DFT results

| Compound | Symmetry | Case | Theory | Remark | Result | observed |
|---|---|---|---|---|---|---|
| orthorhombic ordered Sn0.25Ge0.25Si0.5O2 | Immm | -2% uniaxial strain along [100] | rigid-ion Morse (force field) | - | E(ε) − E(0) 4.498 meV per atom; uniaxial stress (+ tensile, − compressive) -7.756 GPa | - |
| tetragonal Sc2PbSnO6 | P4/mmm | - | MACE-MPA-0 (machine-learned potential) | - | V/N 14.8 Å³/atom | - |
| SiGe | Cm | -0.8% biaxial strain in the (001) plane | GGA-PBE | - | longest Si bond length in the first coordination shell 2.450 Å; out-of-plane strain normal to (001) 0.311 % | - |
| orthorhombic CsTiSSe | Pmm2 | - | GGA-PBE | - | density of states N(E) averaged over approximately EF ± 0.2 eV 0.602 states/eV per atom; average Fermi velocity 1.352 10⁵ m/s; spin polarisation in the vicinity of the Fermi level 89.86 %; largest single-site spin moment (m_max) 1.145 μB | - |
| trigonal ordered Mg0.5Zn0.5Se | P3m1 | - | HSE06@PBE | - | computed minimum direct band gap 2.486 eV | - |
| SnGe2Sb2S6 | R3m | - | rSCAN | - | density of states N(E) averaged over approximately EF ± 0.4 eV 0.147 states/eV per atom | - |
| rhombohedral ZnSiN2 | R-3m | -3% biaxial strain in the (0001) plane | GW (G0W0 from PBE) | - | computed minimum direct band gap 4.284 eV | - |
| PdTe2 | - | sheet, +1% biaxial strain in its plane | r²SCAN | - | ionization energy 5.36 eV | - |
| cubic perovskite SrZrO3 | - | - | GGA-PBEsol | - | frequency of the lowest Γ-point optical mode (negative values denote imaginary frequencies) -84.55 1/cm | - |
| rhombohedral ordered Mg0.5Hg0.5Se0.5Te0.5 | R3m | -1.5% uniaxial strain along [1-100] | GGA-PBEsol | - | computed band gap 0.17 eV | - |
| natrite (Na2CO3) | - | +1.2% biaxial strain in the (001) plane | MACE-MPA-0 (machine-learned potential) | - | E(ε) − E(0) 1.148 meV per atom; average in-plane stress (tensile positive) 1.229 GPa | - |
| cubic Fe4N | Pm-3m | - | DFT-LDA | doubtful: it includes the strain energy of another functional's geometry | ΔHf -0.20 eV atom⁻¹ | formation enthalpy = -11.09 kJ/mol, or -0.02299 eV/atom (298 K) |
| Ti | P6/mmm | - | r²SCAN | - | density of states N(E) averaged over approximately EF ± 0.2 eV 0.808 states/eV per atom; average Fermi velocity 2.160 10⁵ m/s; VRH shear modulus G 70.59 GPa; Hill-averaged Young's modulus 176.7 GPa; energy relative to hcp -16.66 meV per atom; polycrystalline Poisson's ratio ν (Hill average) 0.252 | shear modulus = 60 GPa (polycrystal, resonant ultrasound), Young's modulus = 152 GPa (polycrystal, resonant ultrasound); Ti (P63/mmc): Poisson's ratio = 0.34 (>99% pure) |
| orthorhombic Co3Pd | Imm2 | - | SevenNet-0 (machine-learned potential) | - | frequency of the lowest Γ-point optical mode (negative values denote imaginary frequencies) 89.19 1/cm | - |
| tetragonal NbNi | P4/nmm | at 7.5 GPa | GGA-PBEsol | - | lattice parameter along the a axis 3.102 Å; c-axis lattice parameter 5.664 Å; crystal density 9.239 g/cm³; mean nearest-neighbour distance 2.538 Å; mean bond length between the Nb site and its 14 nearest neighbours 2.828 Å | - |
| orthorhombic In2GaPSb2 | Imm2 | +1.8% shear strain between [100] and [001] | DFT-LDA | - | E(ε) − E(0) 1.059 meV per atom; shear stress 0.653 GPa | - |
| Ga2AlP2As | P3m1 | - | PET-OMat-S (machine-learned potential) | - | elastic tensor component C44 39.89 GPa; polycrystalline Poisson's ratio ν (Hill average) 0.240; theoretical Vickers hardness (Hv, empirical model) 6.806 GPa; polycrystalline P-wave velocity 5.845 km/s; S-wave velocity of the polycrystalline material 3.419 km/s; Debye temperature ΘD from the average sound velocity 404.3 K | - |
| monoclinic ordered InGa0.5Al0.5Se3 | Cm | - | GGA-PBE | - | crystal density 5.241 g/cm³; mean nearest-neighbour distance 2.557 Å; lattice parameter along the a axis 16.92 Å; unit-cell parameter b 3.978 Å; c-axis lattice parameter 7.673 Å; conventional unit cell angle β 100.9 ° | - |
| orthorhombic PdNi6 | Immm | - | GGA-PBE | - | total magnetic moment per atom 0.61 μ_B/atom | - |
| monoclinic WAs2O7 | P21/c | +0.8% biaxial strain in the (010) plane | DFT-LDA | - | conduction-band effective mass 1.09 m0 | - |
| AlB2-type YB2 | - | - | GGA-PBE | - | density of states N(E) averaged over approximately EF ± 0.2 eV 0.321 states/eV per atom; average Fermi velocity 6.043 10⁵ m/s; VRH shear modulus G 152.1 GPa; Hill-averaged Young's modulus 349.1 GPa; elastic tensor component C11 362.9 GPa; elastic tensor component C12 50.67 GPa | - |
| rhombohedral Rb2TeCl3Br3 | R3m | - | GGA-PBEsol | without LO-TO splitting | ω_max(Γ) 257 1/cm | - |
| GdN | Fm-3m | -4.5% biaxial strain in the (001) plane | GGA-PBE | - | density of states N(E) averaged over approximately EF ± 0.2 eV 0.089 states/eV per atom; spin polarisation in the vicinity of the Fermi level 50.97 %; largest single-site spin moment (m_max) 6.933 μB | GdN (Fm-3m): ordered moment = 7 μB (film, 79.4 nm, for Gd, SQUID saturation magnetisation) |
| monoclinic ordered Ta0.25Nb0.75C | C2/m | - | PET-MAD-S 1.6 (machine-learned potential) | - | V/N 11.3 Å³/atom | - |